Calculated properties

We ran LDA on trigonal InGa2PAs2 (P3m1, trigonal) (remark: doubtful: the gap is so narrow that the bands may be crossed or inverted) and found that its computed E_gap is 0.08 eV.
We ran GLLB-SC on rhombohedral GeSi5N8 (R-3m, rhombohedral) and found that its computed E_gap is 4.26 eV.
When hexagonal Mg5In (P-62m, hexagonal) (uniaxially strained by +1.5% along [0001]) is calculated with LDA (VWN), the computed E_gap is 0.00 eV.
When monoclinic CdZn3Te4 (Cm, monoclinic) (P = 12 GPa) is calculated with HSE06@PBE, the computed E_gap is 1.38 eV.
We ran HSE06@PBE on monoclinic BiSbSeTe2 (Cm, monoclinic) and found that its computed E_gap is 0.54 eV.
We ran HSE06 on rock-salt silver chloride (with the lattice vectors of AgBr) and found that its computed E_gap is 2.46 eV. Experiment gives unstrained AgCl (rock-salt, Fm-3m) a band gap of 3.2 eV (300 K, indirect).
When rhombohedral GeSi6 (R3m, rhombohedral) (+2% biaxial strain parallel to (0001), zero out-of-plane strain) is calculated with GFN1-xTB (tight binding), the computed E_gap is 0.45 eV.
When galena (PbS) (Fm-3m) is calculated with GLLB-SC, the computed E_gap is 1.15 eV. Experimentally, PbS (Fm-3m) has a band gap of 0.41 eV (cubic, 298 K).
We ran HSE06@PBE on Pb4SSeTe2 (Pm) and found that its computed E_gap is 0.82 eV.
We ran r2SCAN on trigonal CdSiNSb (P3m1, trigonal) and found that its computed E_gap is 0.00 eV.
We ran HSE06@PBE on cubic magnesium phosphide (Mg3P2) (Pn-3m, cubic) and found that its computed E_gap is 1.82 eV. In the lab, Mg3P2 (Ia-3) shows a band gap of 1.6 eV (approximate value).
We ran HSEsol on rhombohedral Pb2HfTiO6 (R3m, rhombohedral) and found that its computed E_gap is 4.04 eV.
When tetragonal ScAlN2 (P4/mmm, tetragonal) (uniaxially strained by +2% along [100]) is calculated with WC, the computed E_gap is 0.57 eV.
When tetragonal yttrium niobate (YNbO4) (P-4m2, tetragonal) (P = 6 GPa) is calculated with GW (G₀W₀@PBE), the computed E_gap is 2.74 eV. Experimentally, YNbO4 (C2/c) at ambient pressure has a band gap of 4.4 eV (transmittance).
When monoclinic ScSbSTe2 (Pm, monoclinic) is calculated with PBEsol, the computed E_gap is 0.83 eV.
We ran LDA on hexagonal MoNbS4 (P-6m2, hexagonal) (with the lattice vectors of MoReS4) and found that its computed E_gap is 0.00 eV.